Simulation summary

With PET-OMat-S (machine-learned potential), we obtain for CoFe6Ni (space group P4/mmm) an elastic stiffness coefficient c44 of 111.8 GPa, a νH of 0.297, a longitudinal wave velocity of the polycrystalline aggregate of 5.707 km/s, a vt (polycrystal) of 3.068 km/s and an elastic-constant Debye temperature TD of 451.4 K.

Calculations on cubic SrMoO3 (space group Pm-3m) with r²SCAN yield a νH of 0.305, a longitudinal wave velocity of the polycrystalline aggregate of 7.227 km/s, a vt (polycrystal) of 3.824 km/s and an elastic-constant Debye temperature TD of 547.5 K. Experiment gives it a Debye temperature of 510 K (polycrystal, 89% dense, from elastic constants, ultrasonic pulse-echo sound speeds).

Calculations on Cd2PtZn (space group P4/mmm) with PBEsol yield an a-axis lattice constant of 3.479 Å, a lattice constant c of 5.660 Å, a theoretical density of 11.76 g/cm³, a nearest-neighbor distance averaged over all atoms of 2.818 Å, a shortest Pt–neighbor distance in the first coordination shell of 2.830 Å and a maximum first-shell Pt–neighbour separation r_max of 2.832 Å.

With r²SCAN, we obtain for MgInAlO4 (space group R3m) (remark: without LO-TO splitting) a highest phonon wavenumber at q = 0 (without LO–TO splitting) of 724 cm^-1.

With PBE0@PBE, we obtain for a freestanding sheet of BiS3Sb an electron affinity χ of 4.55 eV.

With LDA, we obtain for NaCl-type calcium selenide (at 0.5 GPa) a hole effective mass (harmonic mean over directions) of 0.370 m_0.

With PBE+D3(BJ), we obtain for ReSSe3W (space group P3m1) a DOS within ~0.2 eV of EF of 0.554 states/eV per atom, a spin polarization P close to the Fermi level of 16.71 % and a largest atomic spin magnetic moment of 0.373 μB.

With r²SCAN, we obtain for HfReS2Se2 (space group P-6m2) (on the lattice of MoReS2Se2) a DOS within ~0.2 eV of EF of 0.620 states/eV per atom.

Calculations on α-cristobalite GeO2 (space group P41212) (+1% uniaxial strain along [110]) with PBEsol yield a wavenumber of the lowest-lying optical phonon at the Brillouin zone centre (negative if imaginary) of 68.43 cm^-1, a ⟨ε∞⟩ of 2.950 and an isotropically averaged refractive index n(λ → ∞) of 1.718. Experiment gives unstrained GeO2 (P42/mnm) an electronic permittivity of 4.1 (in the basal plane). Experiment gives unstrained GeO2 (amorphous) a refractive index of 1.6 (glass).

Calculations on AuCl4Ga (space group C2/m) with PBE+D3(BJ) yield a theoretical density of 4.806 g/cm³, a nearest-neighbor distance averaged over all atoms of 2.434 Å, an a-axis lattice constant of 11.67 Å, a b of 3.559 Å, a lattice constant c of 6.955 Å and a conventional unit cell angle β of 102.3 deg.

Calculations on HfZrO4 (space group P-4m2) (-1.6% uniaxial strain along [110]) with PBE yield a static dielectric constant of 91.1. Experimentally, Hf0.5Zr0.5O2 (orthorhombic Pca2_1 (ferroelectric), Pca21) has a static permittivity of 32 (film, 10 nm, 300 K, capacitance-electric field measurement).

With rSCAN, we obtain for AlCu (space group R-3m) (+2.4% uniaxial strain along [0001], other dimensions held) a DOS within ~0.2 eV of EF of 0.289 states/eV per atom and an average vF of 9.726 10⁵ m/s.